Calculated properties

PET-OMat-S (machine-learned potential) run on Sn2MgSSe2 (space group P-3m1, trigonal) finished: lowest optical phonon frequency at Γ (imaginary shown as negative) = 42.80 cm^-1
SevenNet-0 (machine-learned potential) run on Cd2Zn3S3Se2 (space group R3m) finished: volume = 23.9 Å^3/atom
PBE+U run on Bi2Co2BaO8 (space group R-3, rhombohedral) finished: largest local magnetic moment (spin contribution) = 2.660 Bohr magnetons
PBE run on ordered Ge0.8Si0.2 (space group I-4m2, tetragonal) finished: ΔH_f = 0.01 eV/atom
PBE run on K2MoCl3Br3 (space group R3m), -1.5% uniaxial strain along [0001] finished: mean transverse strain ε_trans = 0.439 %
rev-vdW-DF2 run on MoTe2 (space group P21/m, monoclinic) finished: density of states within about 0.4 eV of the Fermi energy = 0.382 states/eV per atom
LDA run on ordered InP0.5As0.5 (space group P-4m2, tetragonal), at 4 GPa finished: volume = 24.5 Å^3/atom
r2SCAN+D3(BJ) run on wurtzite InAs (space group P63mc), +2.4% biaxial strain in the (11-20) plane finished: volume = 28.8 Å^3/atom [experiment: unstrained InAs (F-43m): volume 27.79 Å³/atom (diffraction)]
HSE03 run on NbFeSn2O6 (space group P4/mmm, tetragonal) finished: net magnetization = 0.50 Bohr magnetons per atom
PBE run on ordered Ge0.25Si0.75 (space group R3m, rhombohedral) finished: lattice parameter along the a axis = 3.919 Å, c lattice constant = 19.20 Å, density = 3.061 g/cc, nearest-neighbor distance averaged over all atoms = 2.384 Å, min. Ge–1NN distance = 2.411 Å, longest Ge bond length in the first coordination shell = 2.432 Å
PBE+D3(BJ) run on MgCsBr3 (space group P63/mmc, hexagonal), using the CsCdBr3 cell parameters finished: calculated minimum vertical band gap = 4.037 eV
r2SCAN run on HfSi4CGe4 (space group R3m, rhombohedral) finished: lattice parameter along the a axis = 3.574 Å, c lattice constant = 52.18 Å, density = 5.120 g/cc, nearest-neighbor distance averaged over all atoms = 2.262 Å, min. Hf–1NN distance = 2.729 Å, longest Hf bond length in the first coordination shell = 2.839 Å
PBE run on Sn2CuAg5 (space group Pmm2, orthorhombic) (remark: doubtful: it includes the strain energy of another functional's geometry) finished: ΔH_f = 0.04 eV/atom
vdW-DF-C09 run on Sc2Ga3Sb5 (space group Imm2, orthorhombic), using the Ga3Al2Sb5 cell parameters finished: hole effective mass m_h* harmonically averaged over directions = 0.484 m0
SevenNet-l3i5 (machine-learned potential) run on Sn2CO2 (space group I-4m2, tetragonal), at 1.5 GPa finished: volume = 15.0 Å^3/atom
PBEsol run on Nb3V3S8 (space group Pm), +2.4% biaxial strain in the (100) plane finished: lattice parameter along the a axis = 9.184 Å, lattice parameter b = 3.354 Å, c lattice constant = 9.502 Å, density = 4.552 g/cc, nearest-neighbor distance averaged over all atoms = 2.388 Å, min. S–1NN distance = 2.339 Å
r2SCAN run on ordered Sn0.1Si0.4Ge0.5 (space group Imm2, orthorhombic), (001) plane strained biaxially by +2%, remaining dimensions unchanged finished: energy relative to the unstrained structure = 9.336 meV/atom, mean in-plane stress σ_∥ (positive = tensile) = 3.331 GPa
WC run on MoCo3Ge4 (space group R3) finished: density of states within about 0.2 eV of the Fermi energy = 0.817 states/eV per atom, spin polarisation near the Fermi level = -12.54 %, largest local magnetic moment (spin contribution) = 0.231 Bohr magnetons
LDA run on Ti4VCN4 (space group R3m), +1.5% biaxial strain in the (0001) plane, other dimensions held finished: calculated electronic band gap = 0.00 eV
PBEsol run on ordered Sr0.5Ca0.5TaO3 (space group Imm2, orthorhombic), (001) plane strained biaxially by -3.6%, remaining dimensions unchanged finished: density of states within about 0.2 eV of the Fermi energy = 0.275 states/eV per atom, energy relative to the unstrained structure = 44.41 meV/atom, mean in-plane stress σ_∥ (positive = tensile) = -16.40 GPa
GLLB-SC run on ordered Ge0.25Si0.75O2 (space group C2, monoclinic), under biaxial strain of +0.5% in the (001) plane finished: conduction-band effective mass = 0.72 m0
GW (G0W0 from PBE) run on ordered Na0.75Li0.25S (space group P-6m2, hexagonal), -3% uniaxial deformation along [0001] finished: calculated minimum vertical band gap = 2.949 eV
PBE run on Co6W6B (space group Fd-3m, cubic) finished: ΔH_f = -0.07 eV/atom
PET-OMat-S (machine-learned potential) run on vacancy-ordered double perovskite PdCs2I6 finished: bulk modulus K = 7 GPa